DFT results

CuRhSnTi (No. 216), neutral Ti_Cu defect, simulation box of 32 atoms
functional: vdW-DF-C09
remark: doubtful: the moment doesn't fit the electron count, so bands are partly filled on this k-mesh
total spin moment per cell: 2.547 Bohr magnetons
highest spin moment of any atom: 0.969 Bohr magnetons

Ge2SiSn (010) (No. 26), H-passivated thin film, t = 21.3 Å
functional: HISS
calculated minimum direct band gap: 1.068 eV

F6SrVZn (11-20) (No. 149), film thickness 10.8 Å
functional: vdW-DF-cx
electron affinity (EA): 2.47 eV

AsGa7P6 (No. 8), Sb_P defect (site 1 of 6), substitution level 1/12
functional: PBEsol
remark: doubtful: it relaxed to a cell whose proportions differ from the given one's by over 8%
ΔE_sub: 0.95 eV

scheelite-type calcium molybdate (001), film thickness 5.7 Å
functional: HSE06@PBE
calculated VBM–CBM gap: 5.51 eV
observed: bulk CaMoO4 (I41/a): band gap = 3.87 eV (powder, optical band gap)

In6PtSr2 (No. 164)
functional: SCAN+rVV10
calculated VBM–CBM gap: 0.00 eV

Ca2IrO4 (Cmmm), neutral Ca vacancy, 28-atom cell, from the pure elements
functional: SevenNet-0 (machine-learned potential)
formation energy: 5.28 eV

InO2Sc3 (No. 59), Ge_In defect, substitution level 1/4
functional: PBEsol
ΔE_sub: -0.05 eV